[HSE06] Nb5Ga intermetallic (space group P2/m), uniaxial strain ∥ [100]: -0.75%: density of states within about 0.2 eV of the Fermi level = 0.730 states/eV per atom
[B3PW91] cesium yttrium thallium selenide (CsY2TlSe4) (space group P-6m2): calculated smallest direct gap = 3.594 eV
[HSE06] Ba2Pd3Ga intermetallic (space group Pmm2) (remark: without LO-TO splitting): top optical phonon = 200 cm⁻¹
[HISS] As1 Ga2 N1 (space group P3m1), (0001) in-plane biaxial strain of -0.5%: calculated band gap = 0.00 eV
[HSE06] Au2ZnGeTe4 (space group I-4): volume = 29.9 Å³ per atom
[GGA-PBEsol] Ti2RuNiAl2 intermetallic (space group P-6m2): lowest optical phonon at the zone centre (negative if imaginary) = -67.53 cm⁻¹
[r²SCAN] TaRuNiCu intermetallic (space group Pmmm), (001) in-plane biaxial strain of -2.4%: density of states within about 0.2 eV of the Fermi level = 0.166 states/eV per atom, mean Fermi velocity = 4.457 10⁵ m/s, energy relative to the unstrained cell = 22.00 meV/atom, mean in-plane stress, positive in tension = -11.64 GPa
[AK13] In1 K1 O6 Si2 (space group C2/c): mean electron mass = 0.60 electron masses
[r²SCAN] sodium silver gold selenide (NaAgAu2Se2) (space group C2/m): energy of formation = -0.38 eV per atom
[PET-OMat-S (machine-learned potential)] Y4Ti4Sn3Ge (space group I4mm): volume = 23.5 Å³ per atom
[r²SCAN] tin gallium oxide (Sn2GaO) (space group R3m): volume = 21.0 Å³ per atom
[optB88-vdW] tungsten molybdenum selenide (WMoSe4) (space group Cm), under 6 GPa pressure: calculated band gap = 0.72 eV [observed: Mo0.5W0.5Se2 (monolayer, P63/mmc): optical gap = 1.57 eV (monolayer, 300 K, photoluminescence)]